In3S4 (R-3m)
functional: r²SCAN+rVV10
volume: 22.2 Å³ per atom
observed: In3S4 (Fd-3m): volume = 22.02 Å³/atom (diffraction)

tetragonal SrCaMgGa7 (P-4m2, No. 115)
functional: r²SCAN
volume: 20.8 Å³ per atom